1. CrLuC2 (P6_3/mmc, no. 194): r²SCAN magnetic moment 0.00 μB per atom
2. Th2CTe (R-3m, no. 166): r²SCAN plasmonic quality −ε1/ε2 at 633 nm 0.00, reflectance at 633 nm 36 %, transmittance of daylight through a film 10 nm thick 49 %
3. Re2Zr (Fd-3m, no. 227): anisotropic Eliashberg theory in r2SCAN superconducting temperature by anisotropic Eliashberg theory in r2SCAN 17.8 K; vs measured: Re2Zr (P63/mmc): superconducting temperature = 6 K
4. TiV4B4P3 (P3m1): r²SCAN phonon-limited resistivity at 300 K along the best direction in r2SCAN 19.21 μΩ cm
5. InRh2Li (Fm-3m, no. 225): r²SCAN density 9.22 g/cm³, cohesive energy 4.06 eV/atom, states at Fermi level 0.506 per eV per atom
6. BeAc2BaO5 (I4/mcm, no. 140): GGA-PBEsol calculated band gap 3.87 eV
7. Zn2Rh (Cmcm, no. 63): r²SCAN formation energy -0.43 eV per atom
8. ordered Zr0.5Ti0.5Nb3 (R-3m, no. 166): r²SCAN volume 18.4 Å³ per atom
9. OsY2 (I4/mmm, no. 139): r²SCAN density 7.98 g/cm³, energy above competing phases 21 meV/atom, cohesive energy 5.69 eV/atom, states at Fermi level 0.36 per eV per atom
10. CsWO4H (P2_1/c, no. 14): GGA-PBEsol formation energy -1.98 eV per atom
11. BiSbS2I2 (Pmn2_1, no. 31): DD-r2SCANH with spin-orbit coupling excess of the least direct gap over the band gap by DD-r2SCANH 0.10 eV
12. Pd2TmSi2 (I4/mmm, no. 139): GGA-PBEsol mean linear thermal expansion at 300 K in the full quasi-harmonic approximation by PBEsol 12.0 10⁻⁶/K
13. B-Ta2O5 (C2/c): HSE06 calculated band gap 4.74 eV; vs measured: Ta2O5 (Amm2): band gap = 4.0 eV (powder, diffuse reflectance)
14. Ru3Zr2Si (R-3m, no. 166): r²SCAN density 8.91 g/cm³, energy above competing phases 161 meV/atom, cohesive energy 6.45 eV/atom, states at Fermi level 0.94 per eV per atom
15. Cs2S2O8 (C2/m): r2SCAN+rVV10 formation energy -1.60 eV per atom
16. AgPt5Si (P4/mmm, no. 123): r²SCAN phonon-limited resistivity at 300 K 13.2 μΩ cm